Formula & Symmetry & Case & lab value & Theory & Remark & Result \\
\hline
Ti2CdPb & Pmmm & Al substituting for Cd, 1 in 8 & - & WC & - & density of states N(E) averaged over approximately E_F ± 0.4 eV 0.921 states/eV per atom \\
LiOs2CuO6 & R32 & - & - & DFT (PBE) & - & a-axis lattice constant 5.171 angstrom; c-axis length 13.45 angstrom \\
2H-gold(0001) & - & t_film = 17.0 Å & Au (Fm-3m): mean surface energy 1.41 J/m² (at melting point, in vacuum, zero creep) & PET-MAD-S 1.6 (machine-learned potential) & - & surface energy per unit area 0.73 J/m² \\
Na3Cu2F5(110) & I4/mmm, no. 139 & t_film = 4.8 Å & - & PBE+U+D3(BJ) & - & ionization potential (IP) 4.49 eV \\
SrCo2As2(101) & I4/mmm, no. 139 & t_film = 7.5 Å & - & DFT (PBE) & - & surface energy per unit area 0.85 J/m² \\
Mn3Sn(0001) & P63/mmc, no. 194 & t_film = 8.6 Å & - & DFT (PBE) & - & workfunction 4.41 eV \\
hexagonal LiO & P63/mmc & - & volume 8.37 Å³/atom (diffraction) & DFT (PBEsol) & - & cell volume per atom 8.0 Å³/atom \\
Mg4Se3Te & Cm, no. 8 & - & - & DFT (PBEsol) & - & softest optical mode frequency at q = 0 (negative if unstable) 44.65 1/cm \\
L11 NiCu & R-3m & (10-10) surface, 4.9 Å film & - & DFT-LDA & - & calculated band gap 0.00 eV \\
W2SSe3 & P3m1, no. 156 & neutral S_{i}, vs. pure elements, 24 atoms/cell & - & PET-OMat-S (machine-learned potential) & doubtful: it includes the strain energy of another functional's geometry & defect formation enthalpy ΔH_f 3.70 eV \\
ZrGeTe4 & Cmc21, no. 36 & Sb_{Te} (site 1 of 4), on 1 of 24 sublattice sites & - & PBE+D3(BJ) & - & substitution energy E_sub 0.68 eV \\
InGaSe2 & R3m & - & - & PBEsol+D3(BJ) & doubtful: the gap is so narrow that the bands may be inverted & harmonic average of the effective mass of holes over crystal directions 0.093 m₀ \\
zinc-blende cadmium telluride(110) & F-43m, no. 216 & t_film = 13.9 Å & bulk CdTe (F-43m): band gap 1.45 eV (bulk) & DFT (PBE) & - & calculated lowest direct bandgap 1.334 eV \\
Sn2GeSe6 & C2/m & - & - & SevenNet-0+D3(BJ) (machine-learned potential) & - & ΔH_f -0.36 eV/atom \\
WMo3S6Se2 & Cm, no. 8 & Bi_{Mo} (site 3 of 3), on 1 of 6 sublattice sites & - & r2SCAN+D3(BJ) & - & substitution energy E_sub 6.45 eV \\
NaCuAs(11-20) & P63/mmc, no. 194 & t_film = 6.1 Å & - & PET-OMat-S (machine-learned potential) & - & surface energy per unit area 0.71 J/m² \\
InGaSeTe & Cm, no. 8 & - & - & HSE06@PBE & - & calculated band gap 0.82 eV \\
Cd6SSe2Te3 & Cm, no. 8 & - & - & DFT (PBE) & - & calculated band gap 0.30 eV \\
Si5C & C2/m, no. 12 & Mg_{Si} (site 1 of 5), on 1 of 20 sublattice sites & - & DFT (PBE) & - & substitution energy E_sub 1.38 eV \\
NbMoSe4 & P-6m2, no. 187 & Ta_{Mo}, on 1 of 4 sublattice sites & - & r2SCAN meta-GGA & doubtful: it includes the strain energy of another functional's geometry & substitution energy E_sub -0.63 eV \\
AlVC2(10-10) & P63mc, no. 186 & t_film = 14.3 Å & - & DFT-LDA & - & calculated band gap 0.00 eV \\
L12 PdAu3(111) & - & t_film = 7.0 Å & - & DFT (PBEsol) & - & average nearest-neighbour interatomic distance 2.827 angstrom; height difference between the highest and lowest nuclei in the film 4.673 angstrom; shortest interatomic distance 2.811 angstrom \\
InGaAl2O6 & Cm & neutral O vacancy (site 3 of 6), 30-atom cell, from the pure elements & - & DFT (PBEsol) & doubtful: it includes the strain energy of another functional's geometry & defect formation enthalpy ΔH_f 4.01 eV \\
HfMoNi2Si8 & P2/m & - & - & PET-OMat-S (machine-learned potential) & - & isotropic shear modulus μ (Hill approximation) 65.80 GPa; VRH Young's modulus 170.1 GPa; highest zone-center phonon frequency of the computed cell 429.7 1/cm \\
TaWMo2P4 & Pmm2, no. 25 & B_{P} (next to 2 Mo and 4 Ta), B doping level: 25% & - & DFT-LDA & - & density of states N(E) averaged over approximately E_F ± 0.4 eV 0.414 states/eV per atom \\
InScO3 & R3c, no. 161 & - & - & DFT (PBE) & - & cell volume per atom 12.5 Å³/atom \\
ThIrGa & P31m, no. 157 & - & - & r2SCAN meta-GGA & - & density of states N(E) averaged over approximately E_F ± 0.4 eV 0.591 states/eV per atom \\
GaAlNAs & R3m, no. 160 & - & - & DFT (PBEsol) & - & density of states N(E) averaged over approximately E_F ± 0.2 eV 0.149 states/eV per atom \\
InAl2N3 & Cm, no. 8 & - & - & DFT (PBE) & - & a-axis lattice constant 12.08 angstrom; unit cell dimension b 3.255 angstrom; c-axis length 7.723 angstrom; theoretical density 4.768 g/cm^3; average nearest-neighbour interatomic distance 1.944 angstrom; conventional unit cell angle β 104.7 degrees \\
silica(110) & C2221, no. 20 & t_film = 12.9 Å & SiO2 (amorphous): mean surface energy 0.27 J/m² (surface enthalpy) & DFT (PBEsol) & doubtful: it includes the strain energy of another functional's geometry & surface energy per unit area 1.75 J/m² \\
Sb3Ga3P2As4 & Cm, no. 8 & - & - & HSE06+D3(BJ) & - & calculated band gap 0.00 eV \\
TaNbC & P3m1, no. 156 & neutral V_{Nb}, cell size N_atoms = 27 & - & DFT-LDA & - & density of states N(E) averaged over approximately E_F ± 0.4 eV 0.499 states/eV per atom \\